Computed values

## delafossite copper indium oxide in R-3m, no. 166
MACE-MPA-0 (machine-learned potential) results
lowest optical phonon at the zone centre (negative if imaginary): 112.0 cm⁻¹

## Rb4OBr2 in I4/mmm, no. 139
DD-RSH-CAM results
calculated band gap: 3.6 eV

## BaCuZnAs2 in I-4m2
r2SCAN results
resistivity from phonons at 300 K (in the basal plane): 35.76 μΩ cm
resistivity from phonons at 300 K (along c): 60.45 μΩ cm
electron-phonon coupling constant λ: 0.464
electrons' mean free path at 300 K: 5.241 nm

## HfZr3C in Pm-3m, no. 221
PET-OMAD-S (machine-learned potential) results
remark: without LO-TO splitting
highest zone-center phonon: 540 cm-1

## W4S6TeSe in Cm, no. 8
PET-MAD-S 1.6+D3(BJ) (machine-learned potential) results
shear modulus (Hill average): 34.34 GPa
Young's modulus (Hill average): 85.08 GPa
highest zone-centre vibration of the computed cell: 413.1 cm⁻¹
energy of mixing from W2S3Se and W2S3Te in the Pm structure: 0.049 meV/atom
Poisson's ratio (Hill average): 0.239

## C15 LaNi2 in Fd-3m
HSE06 results
remark: without LO-TO splitting
highest zone-center phonon: 221 cm-1

## Rb2LiIrI6 in P-3m1, no. 164
PBEsol results
volume: 37 Å³/atom

## HfSSe in P3m1, no. 156, (0001) biaxial strain, ε = -2.4%
rev-vdW-DF2 results
volume: 22 Å³/atom

## Mo2WB2 in P4/mbm, no. 127
HSE06 results
calculated band gap: 0.0 eV

## CsAuMnTe2 in Cmme, no. 67
LDA results
remark: not the ground state
largest spin moment on one atom: 4.197 μB

## CuRh3 in I4/mmm, no. 139
optB88-vdW results
density of states within about 0.2 eV of the Fermi level: 1.226 states/eV per atom
mean Fermi velocity: 3.071 10⁵ m/s

## MgZn2S3 in I-4m2, at 1 GPa
PBEsol results
calculated band gap: 2.4 eV

## ZrZnGa2 in P4/mmm, at 1.5 GPa
SG4 results
lowest optical phonon at the zone centre (negative if imaginary): 129.5 cm⁻¹

## Na2WO4 in I-42m
HSE12 results
volume: 19 Å³/atom
experimental value: Na2WO4 (Fd-3m): volume 13.59 Å³/atom (298 K, diffraction)

## HfNbSn2S4Se4 in P-1, no. 2
HSE06+D3(BJ) results
remark: doubtful: the cell and its end members may not have kept one structure
energy of mixing from HfSnS2Se2 and NbSnS2Se2 in the C2/m structure: 4.941 meV/atom

## KTlSeS in Ima2
r2SCAN results
mean distance from S to its 2 nearest neighbours: 2.584 Å